Formula; Space group; System; Functional; Volume [A^3/atom]; observed
orthorhombic NbAl5; Amm2, no. 38; -; PET-OMAD-S (machine-learned potential); 16.2; -
Cs2ScAlTe4; C2; -; r2SCAN+D3(BJ); 42.1; -
Sr2SnO4; Pbam; -; PET-OMat-S (machine-learned potential); 15.3; -
tetragonal AuGaI4; I-4, no. 82; -; WC; 37.5; -
monoclinic TaTiGe2; P2/m, no. 10; -; HSE06; 16.3; -
As2Se3; P-3m1; at 4 GPa; r2SCAN+rVV10; 21.7; As2Se3 (P21/c) at ambient pressure: volume = 25.62 Å³/atom (diffraction)
tetragonal Sc2HfCu; P4/mmm, no. 123; -0.5% axial strain in the [001] direction; HSE12s+SOC; 20.7; -
monoclinic TlGaSSe; C2/m, no. 12; -; rVV10; 25.9; -
monoclinic Sr4PtPd; C2/m, no. 12; -; HSE06; 40.1; -
orthorhombic CuInSn; Ima2, no. 46; -; PET-OMat-S (machine-learned potential); 20.8; -
orthorhombic W2Mo2Ru3Pt; Cmm2, no. 35; -; optB88-vdW; 15.1; -
monoclinic SbS2; C2/m, no. 12; +1% equibiaxial strain in (001); r2SCAN+D3(BJ); 23.6; -
rhombohedral YTiN2; R-3m, no. 166; -; AM05; 11.5; -
InGaP2; Cmmm; at 3 GPa; N12; 22.6; -
cubic CaHfIrAl; F-43m, no. 216; -; OFR2; 17.6; -
rhombohedral LaZnPO; R-3m, no. 166; -3% axial strain in the [11-20] direction; HSE06; 18.2; -
NiAs-type PtSn; -; -; HSE06; 20.2; volume = 19.78 Å³/atom (diffraction)
orthorhombic calcium peroxide (CaO2); Immm, no. 71; at 5 gigapascals; vdW-DF-cx; 12.2; -
tetragonal SrAu2Zn2; I4/mmm, no. 139; -; optPBE-vdW; 22.3; -
monoclinic Sr2Au2Zn3Si3; C2, no. 5; -; HSE06; 20.2; -
hexagonal Nb2RuN; P-6m2, no. 187; -; BLYP; 14.3; -
trigonal GaAl3N2As2; P3m1, no. 156; -; PBEsol; 16.2; -
trigonal InGe2SbSe5; P3m1, no. 156; -; r2SCAN+rVV10; 25.1; -
LaNi; P21/m; -; HSE06; 22.9; -
hexagonal TaRuAl; P-62m, no. 189; -; r2SCAN+rVV10; 15.4; -
NaAlHfO4; I-4; -; PBEsol; 16.2; -
tetragonal Cs2NaAsBr5Cl; I4mm, no. 107; -; HSE06; 34.2; -
orthorhombic lanthanum tantalate; -; -2.4% equibiaxial strain in (010); PET-MAD-S 1.6 (machine-learned potential); 13.3; unstrained LaTaO4 (Cmc21): volume = 13.63 Å³/atom (diffraction)
Al4P2AsSb; Amm2; -1.5% biaxial strain in the (001) plane; GFN1-xTB (tight binding); 21.9; -
tetragonal ZnTl2SnP4; I-42m, no. 121; -; HSE06; 24.9; -
hexagonal TiPdAl; P6_3/mmc, no. 194; -; PBEsol; 14.9; -
Ru2CuAl3; Cmmm; -; mBEEF; 12.9; -